Calculated properties

Q: What does rigid-ion Morse (force field) give for NiGeO3 (R-3) (R-3 order with 25% unlike pairs)?
A: The volume is 10 Å³ per atom.

Task: estimate the BEEF-vdW result for arsenic(II) sulfide (AsS) (No. 15) (under 3 GPa pressure).
Answer: volume 23 Å³ per atom
When AsS (C2/c) at ambient pressure is measured, the volume is 25.38 Å³/atom (diffraction).